Simulation summary

B20 AlPt ((111)-plane biaxial strain: -0.8%) was studied in DFT (r2SCAN), where its V/N equals 14.4 Å³/atom. rhombohedral potassium peroxydicarbonate [R3̄c] was studied in MS2, where its V/N equals 17.6 Å³/atom. In the lab, KCO3 (P21/c) shows a volume of 15.33 Å³/atom (diffraction). trigonal C₂P₂Ti₃V [P3m1] was studied in DFT (PBEsol), where its V/N equals 11.8 Å³/atom. Within hybrid DFT (HSE06), cubic Cu₄InSc [F4̄3m] (uniaxial strain ε = +1.6% along [001]) is found to have a V/N of 14.9 Å³/atom. rhombohedral AlCLuO [R3̄m] was studied in DFT (PBEsol), where its V/N equals 12.6 Å³/atom. CaNi2Si [R-3m] was studied in MS1, where its V/N equals 17.0 Å³/atom. In the lab, CaNi2Si (P63/mmc) shows a volume of 17.16 Å³/atom (diffraction). Within DFT (PBEsol), triclinic Cd₃Mg₂Se₄Te₂Zn [P1] is found to have a V/N of 28.4 Å³/atom. RhNiP [F-43m] was studied in WC, where its V/N equals 12.8 Å³/atom. Within DFT (PBEsol), Sn2SSe [Cm] is found to have a V/N of 24.9 Å³/atom. hexagonal PtSrZn [P6₃/mmc] was studied in HSE12, where its V/N equals 24.0 Å³/atom. Within DFT (PBEsol), GaAl2Sb3 [Pmn21] is found to have a V/N of 29.0 Å³/atom. O1-NiO2 [P-3m1] was studied in SevenNet-0+D3(BJ) (machine-learned potential), where its V/N equals 9.7 Å³/atom.